- orthorhombic ordered Mg0.2Cd0.2Zn0.6Se in Imm2: AM05 theoretical smallest direct gap 1.428 eV
- Cd2Pb2SnS5 in R3m, on the lattice of Mg2Pb2SnS5: HISS theoretical smallest direct gap 1.335 eV
- tetragonal Li3NbO4 in I4/mmm, -1.5% isotropic strain within the (110) plane: DFT-LDA theoretical smallest direct gap 1.127 eV
- trigonal AgAlSe2 in P3m1, under uniaxial strain of +1% in the [1-100] direction: PBEsol+D3(BJ) theoretical smallest direct gap 0.947 eV; vs lab value: unstrained AgAlSe2 (chalcopyrite, I-42d): band gap = 2.55 eV
- rhombohedral ordered In0.5Al0.5N in R-3m, external pressure of 3 GPa: HSE06 hybrid DFT theoretical smallest direct gap 3.678 eV; vs lab value: In0.5Al0.5N (alloy, wurtzite, P63mc): optical gap = 2.56 eV (film, sputtered on sapphire, degenerate n-type 10^20-10^21 cm-3, Burstein-Moss shifted)
- rhombohedral Sc2CaSnO6 in R3: HISS+SOC theoretical smallest direct gap 6.354 eV
- h-BN, under uniaxial strain of +0.75% in the [1-100] direction: GFN1-xTB (tight binding) theoretical smallest direct gap 4.010 eV; vs lab value: BN (hexagonal layered, P63/mmc): smallest direct gap = 6.36 eV (film, 300 K, photocurrent excitation spectroscopy)
- rhombohedral Lu2BiSbO6 in R3, +0.5% isotropic strain within the (0001) plane: SCAN0 theoretical smallest direct gap 5.240 eV
- SrCO3 in R3m, -1% uniaxial strain along [1-100]: HSE12s theoretical smallest direct gap 6.883 eV, energy relative to the unstrained cell 0.495 meV/atom, uniaxial stress, positive in tension -1.221 GPa
- ScAl5N6 in P-4m2, -0.8% biaxial strain in the (110) plane: HSE06 hybrid DFT theoretical smallest direct gap 3.967 eV
- rock-salt RaSe: HISS+SOC theoretical smallest direct gap 3.123 eV
- trigonal GaPSiS in P3m1: HSEsol theoretical smallest direct gap 2.674 eV
- HfZr2S2Se4 in P3m1, at 3 GPa: r2SCAN meta-GGA theoretical smallest direct gap 1.194 eV
- orthorhombic LiCN in Pnma: TASK theoretical smallest direct gap 7.154 eV
- rhombohedral HgSiF6 in R-3: DD-r2SCANH theoretical smallest direct gap 8.704 eV
- tetragonal TlInTe2 in I-4m2: GW (G0W0 from HSE06) theoretical smallest direct gap 1.583 eV
- sinoite (Si2N2O), under uniaxial strain of -1.5% in the [001] direction: GLLB-SC theoretical smallest direct gap 8.266 eV
- cubic Ba2AlNbO6 in Fm-3m, external pressure of 6 GPa: DFT (PBEsol) theoretical smallest direct gap 3.141 eV
- rhombohedral SrAlGaB2O7 in R3, +3% isotropic strain within the (0001) plane: optPBE-vdW theoretical smallest direct gap 4.017 eV
- rhombohedral MgZn2In2O6 in R3m, -2% isotropic strain within the (11-20) plane: r2SCAN meta-GGA theoretical smallest direct gap 1.592 eV
- Ba2ZnTe2F2 in P-4m2: HISS theoretical smallest direct gap 2.702 eV
- tetragonal ZrOSe in P4/nmm, cell parameters taken from ZrOS: WC theoretical smallest direct gap 0.222 eV
- hexagonal In2AlN3 in P63mc: r2SCAN meta-GGA theoretical smallest direct gap 0.827 eV
- rhombohedral ordered Na0.5Cs0.5SrCl3 in R3: LDA (VWN) theoretical smallest direct gap 4.739 eV